DFT results

formula	space group	system	theory	remark	result	lab value
La2AgAuIn2Ga4	C2, #5	(001) plane strained biaxially by -0.8%	r2SCAN+SOC	-	DOS near E_F (about ±0.2 eV) 0.292 states/eV per atom	-
Li2MgZnBi2	P-4m2	on the lattice of Li2MgZnSb2	HSE	without LO-TO splitting	maximum zone-center phonon frequency (no LO-TO splitting) 355 cm-1	-
ZrMoGeS6	P3m1	-	r2SCAN+rVV10	without LO-TO splitting	maximum zone-center phonon frequency (no LO-TO splitting) 399 cm-1	-
ordered Al0.5Ga0.5Sb0.25As0.75	Pmm2, #25	(001) plane strained biaxially by +1.5%	GFN1-xTB (tight binding)	-	mean atomic volume 24 Å³/atom	-
Zr6PtCu	Pm-3, #200	-	r2SCAN+SOC	-	ΔE_f -0.3 eV per atom	-
RuPtAl2	P4/mmm, #123	-	MACE-MPA-0 (machine-learned potential)	-	max. Γ phonon freq. (computed cell) 314.7 cm-1	-
ordered Si1.5Sn0.5O3	R-3m, #166	-	GGA-PBEsol	-	mean atomic volume 11 Å³/atom	-
NaVOCl4	C2, #5	-	HSE06+D3(BJ)	-	theoretical energy band gap 2.5 eV	-
KCd2InSe4	I-42m, #121	(001) plane strained biaxially by +3%	r²SCAN	-	lowest Γ-point phonon frequency excluding acoustic modes (imaginary reported as negative) 42.15 cm-1	-
ordered ZrVSi0.25Ge0.75	I4mm, #107	-	GGA-PBEsol	-	bulk modulus K 163 GPa	-
SnZnS2	R3m	+0.75% biaxial strain in the (0001) plane	LDA	-	mean atomic volume 23 Å³/atom	-
Al4N2PAs	Pmm2, #25	-	LDA	-	ΔE_f -0.8 eV per atom	-
Ba2Ca2P2O	I4/mmm, #139	-	GGA-PBEsol	-	ΔE_f -1.7 eV per atom	-
PtSe2	Fd-3m, #227	-	GGA-PBEsol	-	mean atomic volume 24 Å³/atom	PtSe2 (P-3m1): volume = 20.18 Å³/atom (diffraction)
ordered Zr0.5Ti0.5As	R-3m, #166	-	r²SCAN	-	lattice parameter along the a axis 3.768 angstrom; c lattice constant 18.37 angstrom; density 6.373 g/cc; mean NN distance 2.633 angstrom	-
LuAuO2	P63/mmc, #194	-	HSE	doubtful	m_h* (harmonic average over directions) 0.681 m0	-